DFT results

| crystal | symmetry | case | functional | remark | result | experiment |
|---|---|---|---|---|---|---|
| L10 AuNi | - | - | PBEsol | - | volumetric mass density 15.54 g/cm³; DOS at the Fermi level 1.53 per eV per atom | - |
| TaTe2 (tantalum(IV) telluride) | R3m | - | rev-vdW-DF2 | - | cell volume per atom 26.8 A^3/atom | TaTe2 (C2/m): volume = 26.32 Å³/atom (diffraction) |
| CdMn4Na2P4 | Pmm2 | - | r2SCAN | - | maximum local magnetic moment 3.84 μB; volume magnetization μ_0M 0.00 T; energy of the lowest non-ferromagnetic order relative to the ferromagnetic state -485 meV per magnetic atom | - |
| C2Mn5 | C2/c | - | r2SCAN | - | cell volume per atom 10.3 A^3/atom | volume = 9.66 Å³/atom (298 K, diffraction) |
| O3Rb2Se2 | P-3m1 | - | r2SCAN | - | formation enthalpy -1.20 eV per atom | - |
| AcSbTe | Pnma | - | PBE | - | volumetric mass density 7.63 g/cm³; E_hull (compound itself excluded from the hull) 18 meV/atom; atomization energy per atom 4.17 eV per atom | - |
| Co2Li2O11P3 | P1 | - | the learned potential PET-OMATPES, at its own relaxed structure and not DFT's | - | MLIP-relaxed volume 11.73 A^3/atom; formation energy from a machine learning potential at its own optimized geometries -2.143 eV per atom; ML-potential decomposition energy (negative if stable, all structures relaxed with the same potential) 26 meV/atom | - |
| CsF5NiPd | Imma | - | r²SCAN+rVV10 | - | K_0 54 GPa | - |
| PuB6 (plutonium hexaboride) | Pm-3m | - | r2SCAN | - | formation enthalpy -0.51 eV per atom | - |
| zinc-blende copper monobromide | - | - | vdW-DF-cx | - | magnetic moment per atom 0.00 μB per atom | - |
| Cs2CoBr4 | Pnma | - | r2SCAN | - | formation enthalpy -1.51 eV per atom | - |
| Pt16Si7Zr6 | Fm-3m | compare: mixture | RPBE against the same mixture | - | RPBE energy relative to the mixture of competing phases 50 meV/atom | - |
| KNbSe2 | P63/mmc | - | HSE06 | - | calculated bandgap energy 1.23 eV | - |
| 2H-WTe2 | P63/mmc | - | r²SCAN+rVV10 | - | volumetric mass density 9.46 g/cm³; atomization energy per atom 4.55 eV per atom | WTe2 (orthorhombic, Pmn21): density = 9.43 g/cm³ (298 K) |
| FK3Mn2P2 | Imm2 | - | r2SCAN | - | cell volume per atom 22.8 A^3/atom | - |
| clinopyroxene CrGe2NaO6 | - | - | r²SCAN+U | - | volumetric mass density 4.59 g/cm³; E_hull (compound itself excluded from the hull) -18 meV/atom | - |
| Be11C4N2 | C2/m | - | AFQMC on cohesion (with the RPA's size correction) | - | cohesive energy from auxiliary-field quantum Monte Carlo 5.10 eV per atom; correlation fraction of the cohesive energy (E_coh^corr/E_coh) 26 % | - |
| Ni2V | Fd-3m | - | r2SCAN | - | magnetic moment per atom 0.62 μB per atom | - |
| As4Ge3Sb2Te | R3m | - | vdW-DF3-opt2 | - | magnetic moment per atom 0.00 μB per atom | - |
| SrPbBr4 | I41/amd | - | HSE06 | - | calculated minimum direct band gap 4.33 eV | - |
| Gd2NiSb2 | P63mc | - | r2SCAN | - | volumetric mass density 8.26 g/cm³; E_hull (compound itself excluded from the hull) 44 meV/atom; atomization energy per atom 4.62 eV per atom; DOS at the Fermi level 0.08 per eV per atom | - |
| RbK2AlF6 | Fm-3m | - | r2SCAN | - | formation enthalpy -3.37 eV per atom | - |
| CaAuAs | P63/mmc | - | r2SCAN | - | volumetric mass density 7.72 g/cm³; E_hull (compound itself excluded from the hull) -122 meV/atom; atomization energy per atom 3.78 eV per atom; DOS at the Fermi level 0.03 per eV per atom | - |
| H3O7ScSi2 | P1 | - | r²SCAN+rVV10 | - | calculated bandgap energy 5.72 eV | - |
| ordered Cs0.4Li0.6I | Immm | - | r²SCAN+rVV10 | - | magnetic moment per atom 0.00 μB per atom | - |
| O6TcV2 | C2/m | - | r2SCAN | the magnetic order is undecided | magnetic moment per atom 0.56 μB per atom | - |
| CLi3N5 | P-1 | - | r2SCAN | - | volumetric mass density 1.74 g/cm³; E_hull (compound itself excluded from the hull) 58 meV/atom; atomization energy per atom 4.49 eV per atom | - |
| CsRh2Te6Y | P-31m | - | r²SCAN+rVV10 | - | formation enthalpy -0.81 eV per atom | - |
| CoKO2 | I-42d | - | HSE06 | - | calculated minimum direct band gap 2.81 eV; volumetric mass density 3.59 g/cm³; E_hull (compound itself excluded from the hull) 16 meV/atom | CoKO2 (tetragonal, P4/nmm): density = 3.65 g/cm³ (powder, directly measured, not X-ray density) |
| I2Se2Zr | C2/m | - | r²SCAN+rVV10 | - | magnetic moment per atom 0.00 μB per atom | - |
| KFeS2 (potassium iron disulfide) | P21/c | - | r2SCAN | - | magnetic moment per atom 0.00 μB per atom | - |
| CeCuSe2 | P21/c | - | r2SCAN | - | volumetric mass density 6.57 g/cm³; E_hull (compound itself excluded from the hull) -27 meV/atom; atomization energy per atom 4.71 eV per atom | - |